GaBNP (P-6m2, no. 187), +2.4% biaxial strain in the (0001) plane, other dimensions held
functional: HSE06@PBE
calculated minimum direct energy gap: 0.892 eV

TiSiO<sub>4</sub> (F-43m, no. 216)
functional: MACE-MPA-0 (machine-learned potential)
lowest zone-center optical phonon frequency (negative if imaginary): -57.98 cm⁻¹

Ta<sub>2</sub>O<sub>5</sub> (I4/mmm, no. 139)
functional: SevenNet-l3i5+D3(BJ) (machine-learned potential)
atomic volume: 19.1 A^3/atom
observed: Ta2O5 (Pmmm): volume = 12.73 Å³/atom (diffraction)

TiNb<sub>2</sub>N<sub>3</sub> (P-3m1, no. 164)
functional: DFT (PBE)
remark: doubtful: it includes the strain energy of another functional's geometry
ΔE<sub>f</sub>: -1.29 eV atom⁻¹

tetradymite-type Sb<sub>2</sub>SeTe<sub>2</sub>, +1.5% uniaxial strain along [11-20]
functional: SevenNet-0+D3(BJ) (machine-learned potential)
remark: without LO-TO splitting
highest-frequency Γ mode without LO–TO splitting: 175 cm⁻¹
observed: unstrained Sb2SeTe2 (rhombohedral tetradymite-type, R-3m): highest zone-centre phonon = 168 cm⁻¹ (300 K, polarised micro-Raman)

TiSnS<sub>4</sub> (Imma, no. 74), -0.5% uniaxial strain along [010]
functional: SevenNet-l3i5 (machine-learned potential)
atomic volume: 22.5 A^3/atom

YCl3, sheet, -1.5% biaxial strain in its plane
functional: HSE06@PBE
calculated electronic band gap: 6.64 eV

GeC (F-43m, no. 216), on the lattice of SiC
functional: PET-MAD-S 1.6+D3(BJ) (machine-learned potential)
shear modulus (VRH average): 183.7 GPa
E<sub>Hill</sub>: 469.5 GPa
C<sub>11</sub>: 500.4 GPa
C<sub>12</sub>: 279.1 GPa
C<sub>44</sub>: 258.0 GPa
Poisson's ratio (Hill): 0.278